DFT results

1. AgSn5 in Fmmm, #69, neutral Sn vacancy (13-fold site), supercell size: 24 atoms, chemical potential limit: Ag-rich: DFT (r2SCAN) (remark: doubtful: it relaxed to a cell whose proportions differ from the given one's by over 8%) formation energy 0.45 eV
2. Hf2Zr2TiSe10 in P3m1: r2SCANh theoretical widest gap near the Fermi level 0.749 eV, theoretical gap between filled and empty levels 0.749 eV
3. TaAu5 in Amm2: hybrid DFT (HSE06) density of states within about 0.4 eV of the Fermi level 0.403 states/eV per atom
4. anti-NiAs-type niobium(III) nitride, Rh-for-Nb substitution, 1/18 substitution: GAM density of states within about 0.4 eV of the Fermi level 0.244 states/eV per atom
5. Lu2O2S (lutetium oxysulphide) in P-3m1, #164, N-for-O substitution, 1/12 substitution: hybrid DFT (HSE06) theoretical widest gap near the Fermi level 2.523 eV, theoretical gap between filled and empty levels 1.392 eV, net spin moment of the cell 1 μB, largest spin moment on one atom 0.514 μB; vs measured: undoped Lu2O2S (P-3m1): band gap 4.48 eV (powder, diffuse reflectance)
6. Sr2PtZn in P21/m, #11: SevenNet-0 (machine-learned potential) volume 29.0 Å³ per atom
7. Pt2Al3 in P-3m1, #164, Hg-for-Al substitution (6-fold site), 1/18 substitution: DFT (PBEsol) substitution energy 2.14 eV
8. Ba3ZnN2O in P4/mmm, #123: DFT (PBEsol) volume 21.4 Å³ per atom